Computed values

Cu₂PS₄ [I4̄2m, no. 121], Se substituting for P (SeP), 1-in-8 replacement; hybrid DFT (HSE06) (remark: doubtful: it relaxed to a cell whose proportions differ from the given one's by over 8%); density of states within about 0.4 eV of the Fermi level: 0.510 states/eV per atom
MoSSe [Pnnm, no. 58]; LC-ωPBE; computed widest gap near the Fermi level: 4.866 eV; computed gap between filled and empty levels: 4.866 eV; vs lab value: MoSSe (P3m1): band gap = 1.96 eV (film, 1 layer, 13 K, scanning tunnelling spectroscopy)
Co₂SrSb₂ [I4/mmm, no. 139]; DFT (r2SCAN); formation energy: -0.4 eV/atom
AlPd₆Fe [P4/mmm, no. 123]; DFT (r2SCAN); lattice constant a: 5.468 Å; lattice constant c: 3.864 Å
IrV₃ [Fm3̄m, no. 225], (110) surface, slab thickness = 10.5 Å; DFT-PBEsol; work function: 4.9 eV
CdClI [P21/m], sheet, 1 layer; r2SCAN+D3(BJ)+SOC; cleavage energy: 0.2 J/m2
laitakarite (Bi4Se3) [R-3m], P substituting for Bi (3-fold site), 1 in 16; r2SCAN+rVV10; computed gap between filled and empty levels: 0.024 eV
Pd₆La₂B [R3̄m, no. 166], (0001) surface, slab thickness = 10.3 Å; hybrid DFT (HSE06) (remark: doubtful: it includes the strain energy of another functional's geometry); surface energy: 0.9 J/m2